DFT results

RbAgO [I4/mmm], -1.5% (001) biaxial strain, out-of-plane dimension fixed | PBE | CBM effective mass 0.55 m_0
boron nitride [Fmm2], under uniaxial strain of +1.2% in the [100] direction | rev-vdW-DF2 (remark: without LO-TO splitting) | maximum zone-center phonon frequency (no LO-TO splitting) 1326 cm^-1; vs experiment: unstrained BN (hexagonal, P63/mmc): highest zone-centre phonon 1370 cm⁻¹ (Lorentz oscillator parameters from literature infrared data)
Li2PbTa2O7 [I4/mmm] | PBE0@PBE | computed minimum direct band gap 5.362 eV
Au2CoIn [P3m1] | PBEsol | formation energy from the elements 0.20 eV/atom
Pb2ZrHfO6 [P4/mmm] | PBE | computed energy gap 2.36 eV
face-centered cubic aluminium | CHGNet 0.3.0 (machine-learned potential) | bulk modulus K 51 GPa; vs experiment: bulk modulus 76 GPa (polycrystal, average value)
Cu3Au-type TiPt3 | PBEsol | aggregate compressional wave velocity VP 4.953 km/s | polycrystalline transverse sound velocity 2.662 km/s | θD from elastic constants 360.4 K
tetragonal barium titanium oxide [P4mm], +2% biaxial strain parallel to (001) | PBE | unit-cell parameter a 4.071 Å | lattice constant c 4.093 Å | density 5.709 g/cm3 | mean NN distance 2.111 Å | minimum first-shell coordination distance d_min of Ba 2.826 Å | longest center-to-vertex distance in the Ba coordination polyhedron 2.948 Å; vs experiment: unstrained BaTiO3 (P4mm): a = 4.01 Å; unstrained BaTiO3 (perovskite, P4mm): density 6.02 g/cm³
WMoSe4, free-standing 2D crystal, biaxially strained in plane by +0.8% | PBE | E_vac − E_CBM 3.84 eV
ScCoGa5 [P4/mmm] | PBE | density 6.574 g/cm3 | mean NN distance 2.577 Å | unit-cell parameter a 4.148 Å | lattice constant c 6.643 Å | avg. NN distance at the Sc site (12 neighbors) 2.906 Å
InGa2AlAs4 [Pm], +0.8% uniaxial strain along [010] | PBEsol | V/N 24.1 Å3/atom
In2GaAlN4 [Pm] | PET-MAD-S 1.6 (machine-learned potential) | V/N 13.2 Å3/atom
In2Pb [Fm-3m] | PBE (remark: doubtful) | DOS within ~0.2 eV of EF 0.308 states/eV per atom
Rb4SrSe2F2 [P4/mmm] | LDA | computed minimum direct band gap 1.069 eV
Cd7SeSTe5 [Cm], keeping the Hg7SeSTe5 lattice | SCAN | direction-averaged hole mass mh (harmonic mean) 0.184 m_0
HfNbCN [P3m1], keeping the HfZrCN lattice | LDA | DOS within ~0.2 eV of EF 0.182 states/eV per atom | average Fermi velocity 4.370 10⁵ m/s
W2CoPt [Pmm2], pressure: 4 GPa | LDA | V/N 13.6 Å3/atom
LiCuF2 [P4/mmm] | SevenNet-l3i5 (machine-learned potential) (remark: doubtful: it relaxed to a cell whose proportions differ from the given one's by over 8%) | formation energy from the elements -1.86 eV/atom
YSc2N3 [C2/m], +0.5% biaxial strain in the (001) plane | r2SCAN | total energy per atom referenced to zero strain 0.869 meV atom⁻¹ | mean biaxial stress (tension positive) 2.203 GPa
sodium calcium orthosilicate [I-42m] | r2SCAN | density 2.964 g/cm3 | mean NN distance 1.888 Å | unit-cell parameter a 5.742 Å | lattice constant c 6.055 Å | avg. NN distance at the Na site (4 neighbors) 2.215 Å; vs experiment: Na2CaSiO4 (isometric, P213): density 2.79 g/cm³
W3Mo5N8 [Cm], +1% biaxial strain parallel to (001) | r2SCAN | DOS within ~0.4 eV of EF 0.364 states/eV per atom
Ba2TiZrO6 [P4/mmm] | LAK | direction-averaged hole mass mh (harmonic mean) 1.389 m_0
cotunnite (PbCl2) [Pnma] | HSE06@PBE (remark: doubtful: the k-points may have missed a band edge, or a crossing of bands) | computed minimum direct band gap 5.003 eV; vs experiment: band gap 4.86 eV (orthorhombic, 5 K, from n=1 and n=2 excitons, assumed hydrogenic, exciton series)
V3Mn3Sn2 [P-6m2] | SCAN (remark: doubtful: it includes the strain energy of another functional's geometry) | formation energy from the elements 0.01 eV/atom